Simulation summary

We ran r²SCAN-L on anatase HfO2 in I41/amd and found that its calculated bandgap energy is 4.70 eV. When HfO2 (monoclinic, P21/c) is measured, the band gap is 5.7 eV.
When CdAs2 in I4122 (-2.4% uniaxial strain along [110]) is calculated with TASK, the calculated bandgap energy is 0.83 eV. Measurements on unstrained CdAs2 (tetragonal, I4122) find a band gap of 1.0 eV.
When Ba3SiO in Imma is calculated with HISS+SOC, the calculated bandgap energy is 0.41 eV. Experiment gives Ba3SiO (orthorhombic inverse perovskite, Pnma) a band gap of 0.62 eV (ceramic, 300 K, diffuse reflectance).
We ran HSE06 on tungsten dinitride in P-6m2 (+2.4% (10-10) biaxial strain) and found that its calculated bandgap energy is 1.40 eV.
We ran evGW0@r²SCAN on stannite-type Cu₂HgSiTe₄ ([100] axis strained uniaxially by +0.8%) and found that its calculated bandgap energy is 0.45 eV.
We ran DD-r²SCANH+SOC on yttrium sesquiselenide in R-3c (fixed Sc₂Se₃ cell) and found that its calculated bandgap energy is 2.78 eV.
When AuInNi in Imma is calculated with HSE06, the calculated bandgap energy is 0.00 eV.
When Mg2HgZn2Te5 in R3m (at 1 GPa) is calculated with MN12-SX, the calculated bandgap energy is 1.48 eV.
When h-BN in P63/mmc (+1% uniaxial strain along [11-20], other dimensions held) is calculated with DD-RSH-CAM, the calculated bandgap energy is 6.54 eV. In the lab, unstrained BN (hexagonal, P63/mmc) shows a band gap of 5.9 eV.
We ran HSE06 on LiNOTi in Pmmn and found that its calculated bandgap energy is 2.20 eV.
We ran HSE06 on AlGa₃N₄ in R3m ([11-20] axis strained uniaxially by -1.6%) and found that its calculated bandgap energy is 3.42 eV. When Al0.25Ga0.75N (alloy, amorphous) is measured, the optical gap is 4.1 eV (film, from transmission cutoff near 300 nm, UV-visible transmission).
We ran PBEsol on Al₃InSb₄ in P-4m2 and found that its calculated bandgap energy is 0.91 eV.
When CoPdAs in F-43m is calculated with LDA (VWN), the calculated bandgap energy is 0.00 eV.
When S₂Se₄Sn₂Zr in P-3m1 (fixed Sn₂TiS₂Se₄ cell) is calculated with LDA, the calculated bandgap energy is 0.24 eV.
We ran PBEsol on FRuSe in P3m1 (remark: doubtful: the run may have ended in a false, metastable or unconverged electronic or spin state) and found that its calculated bandgap energy is 0.00 eV.
When AlGaIn₂S₄ in I-4 is calculated with DD-RSH-CAM+SOC, the calculated bandgap energy is 2.32 eV.